DFT results

Compound  Space group  Case  Method  Remark  Result  measured
red bronze KMo3O9  C2/m  -  LAK  -  m_spin(Mo) 0.00 μ_B  -
MnGeO3  Pbca  -  LDA  -  compressional wave velocity vp 5.75 km s⁻¹; transverse acoustic velocity 2.81 km s⁻¹; T_Debye 414 K  Debye temperature = 230 K (orthopyroxene (enstatite type), calorimetric, from heat capacity between 15.6 and 29 K); MnGeO3 (ilmenite structure, R-3): longitudinal speed of sound = 6.96 km/s (polycrystal), transverse speed of sound = 3.61 km/s (polycrystal)
scheelite SrWO4  I41/a  -  optB88-vdW  without LO-TO splitting  highest Γ-point phonon frequency 904 1/cm  highest zone-centre phonon = 921 cm⁻¹ (room-temperature Raman scattering)
BaTe4O9  C2/c  -  HSE06  -  ε(0) 17  BaTe4O9 (monoclinic): static permittivity = 17.5 (ceramic, microwave)
magnesium dibromide  P-3m1  -  MACE-MPA-0 (a learned potential that was trained on PBE), at its own relaxed structure and not DFT's  -  volume 29 Å^3/atom  -
GdScS3  Pnma  -  AM05  -  unit-cell edge length a 7.011 Å; b 9.414 Å; c-axis length 6.325 Å  a = 7.036, b = 9.457, c = 6.383 Å (diffraction, on the paper's own axes)
barium copper sulfide fluoride  P4/nmm  using the r²SCAN-relaxed structure  PBEsol with ACBN0's U's  -  calculated band-gap energy 2.4 eV  band gap = 3.2 eV (P4/nmm, 298 K, bulk, undoped)
rock-salt NaCl  -  -  optB88-vdW  -  unit-cell edge length a 5.609 Å  a = 5.64 Å (298 K)
OsAl2  I4/mmm  -  OFR2  -  unit-cell edge length a 3.155 Å; c-axis length 8.277 Å  a = 3.162, c = 8.302 Å (MoSi2 type)
GdN  Fm-3m  -  PBE0  -  total magnetic moment per atom 3.5 Bohr magnetons per atom  saturation moment per atom = 3.3 μB (0 K)
B2 ruthenium monoaluminide  -  -  r2SCAN  -  unit-cell edge length a 2.986 Å  a = 2.992 Å (diffraction)
B11 TiAu  P4/nmm  -  PBE  -  c-axis length 6.114 Å  a = 3.335, c = 6.028 Å
rutile ZnF2  P42/mnm  -  PBEsol  -  bulk modulus B 110 GPa  bulk modulus = 105.2 GPa (adiabatic)
cubic disodium sulfide  -  -  HSE06  -  c33 57.3 GPa; c44 18.6 GPa; c66 18.6 GPa  C44 = 21.3 GPa (antifluorite)
rock-salt hafnium monocarbide  Fm-3m  -  revTPSS  -  polycrystalline shear modulus G 191 GPa; E_iso 455 GPa; polycrystalline Poisson's ratio ν 0.195; c11 545 GPa; c12 100 GPa; c13 100 GPa  shear modulus = 195 GPa (B1 NaCl, 298 K), Young's modulus = 424 GPa (rock salt), Poisson's ratio = 0.166 (NaCl type, 298 K, sample density 11.94 g/cm3, not fully dense), C11 = 500 GPa (B1 NaCl, 298 K), C12 = 114 GPa (B1 NaCl, 298 K)
La3Te4  I-43d  -  revTPSS  -  calculated band-gap energy 0.0 eV  -
AlB2-type MgB2  P6/mmm  -  PBE  -  volume 10 Å^3/atom  volume = 9.68 Å³/atom (diffraction)
ZrSeS  P3m1  r2SCAN+rVV10 optimized structure  QSGW  -  calculated band-gap energy 1.8 eV  ZrSeS (P-3m1): band gap = 1.46 eV (single crystal, n-type, approximate)
La5Si3  I4/mcm  -  MS2  -  m_spin(La) 0.00 μ_B  -
chalcopyrite cadmium tin diphosphide  -  -  LDA  -  unit-cell edge length a 5.828 Å; c-axis length 11.478 Å  a = 5.9, c = 11.52 Å
epsilon-iron monosilicide  -  -  r2SCAN+D4  in its own antiferromagnetic order  total magnetic moment per atom 0.0 Bohr magnetons per atom  FeSi (phase not stated): saturation moment per atom = 0.1 μB (5 K, disordered alloy, per Fe atom, magnetisation measurements)
alpha-arsenic(III) telluride  C2/m  -  r2SCAN+D3  -  unit-cell edge length a 14.595 Å; b 4.018 Å; c-axis length 9.989 Å; β angle 94.86 deg  a = 14.4 Å (300 K, on the paper's own axes)
zinc-blende ZnSe  F-43m  -  HSEsol  without LO-TO splitting  highest Γ-point phonon frequency 212 1/cm  highest zone-centre phonon = 205 cm⁻¹ (zinc blende, powder, 300 K, Raman scattering)
orthorhombic gadolinium manganite  -  -  PBE+U  -  E_form -2.9 eV atom⁻¹  -
wurtzite CdS  P63mc  -  AM05  -  volume 25 Å^3/atom  volume = 25.12 Å³/atom (diffraction)
LiNbO3-type lithium metatantalate  -  -  PBEsol  -  unit-cell edge length a 5.141 Å; c-axis length 13.780 Å  a = 5.15, c = 13.77 Å (hexagonal, single crystal)
HfAg  P4/nmm  -  PET-OMATPES (a learned potential that was trained on r2SCAN), at its own relaxed structure and not DFT's  -  volume 19 Å^3/atom  -
rock-salt strontia  Fm-3m  -  vdW-DF2  -  polycrystalline shear modulus G 55.2 GPa; E_iso 135 GPa; polycrystalline Poisson's ratio ν 0.227; c11 159 GPa; c12 44.6 GPa; c13 44.6 GPa  shear modulus = 58.7 GPa, Young's modulus = 142.3 GPa (300 K, Hill average of single-crystal elastic constants), Poisson's ratio = 0.21, C11 = 160.1 GPa (cubic, single crystal, 300 K), C12 = 43.5 GPa (rock salt, single crystal)
arsenic(III) iodide  R-3  -  revPBE+D3  it relaxed far from the starting structure  E_form -0.2 eV atom⁻¹  formation enthalpy = -58.2 kJ/mol (D0_5, trigonal, 298 K)
La4Cu6MnS10  P-1  on the r2SCAN structure  CAM-B3LYP  -  calculated minimum direct band gap 5.29 eV  -
cesium tetrachlorocuprate(II)  Pnma  -  r2SCAN+rVV10, at 300 K with vibrations  -  volume 33 Å^3/atom  volume = 32.85 Å³/atom (diffraction)
C15 HfV2  -  -  vdW-DF-cx  -  bulk modulus B 155 GPa  bulk modulus = 117 GPa (sound velocity)